| Compound | Symmetry | System | Theory | Remark | Result | experiment |
|---|---|---|---|---|---|---|
| NiNO2F6 | No. 65 | - | r2SCAN+D3(BJ) | doubtful: the average over energy may be far from the value at the Fermi level itself, and can even change the other way | density of states within about 0.2 eV of the Fermi energy 0.622 states/eV per atom | - |
| Ga4As3Sb | No. 215 | - | SCAN0 | doubtful: the cell isn't fully relaxed | atomic volume 23.8 Å³ per atom | - |
| Mg2CdZn2Se5 | No. 119 | uniaxial ε_[100] = +3.6%, ε_⊥ = 0 | PBEsol | - | hole effective mass (harmonic mean over directions) 0.316 m₀; strain energy per atom 7.998 meV per atom; uniaxial stress (tension positive) 2.923 GPa | - |
| KInAs | C2/m | - | r2SCAN | - | atomic volume 31.2 Å³ per atom | - |
| CCl3F3Si | No. 12 | 2 GPa | LDA | - | CBM effective mass 1.59 m₀ | - |
| Cd3BeS3Se | No. 123 | - | MS2 | doubtful: it includes the strain energy of another functional's geometry | formation enthalpy -0.39 eV/atom | - |
| InGa3SbAs3 | P3m1 | - | PET-OMat-S (machine-learned potential) | - | elastic stiffness coefficient c44 23.12 GPa; Poisson's ratio ν_H in the Hill approximation 0.265; Vickers hardness H_V from an empirical formula 4.265 GPa; polycrystalline longitudinal sound velocity 4.127 km s⁻¹; S-wave velocity of the polycrystalline material 2.334 km s⁻¹; Debye temperature from elastic constants 258.1 K | - |
| C20H16Br4FeS8Se8 | No. 2 | (010) in-plane biaxial strain of -1.6% | HSE06+D3(BJ) | - | calculated VBM–CBM gap 0.00 eV | - |
| MnFe2Si | No. 131 | - | optPBE-vdW | doubtful: it includes the strain energy of another functional's geometry | formation enthalpy -0.20 eV/atom | - |
| MgHg2S3 | No. 8 | ordered, space group Imm2 | SevenNet-l3i5 (machine-learned potential) | - | energy relative to the ordered Cc structure -0.059 meV per atom | - |
| Nb2RhCu3Al2 | No. 156 | - | optPBE-vdW | doubtful: it includes the strain energy of another functional's geometry | formation enthalpy -0.22 eV/atom | - |
| V4Nb3 | No. 166 | - | PBEsol | - | atomic volume 14.9 Å³ per atom | - |
| YZn2SbO6 | No. 146 | - | PBEsol | doubtful | hole effective mass (harmonic mean over directions) 4.039 m₀ | - |
| CO2 | No. 136 | 1.5 GPa | LDA | - | atomic volume 11.4 Å³ per atom | CO2 (Pa-3) at ambient pressure: volume 14.82 Å³/atom (150 K, diffraction) |
| Ga7AlS8 | No. 156 | - | rVV10 | - | calculated VBM–CBM gap 1.21 eV | - |
| L21 MnCo2Ge | - | - | PET-OMat-S (machine-learned potential) | - | atomic volume 11.8 Å³ per atom | - |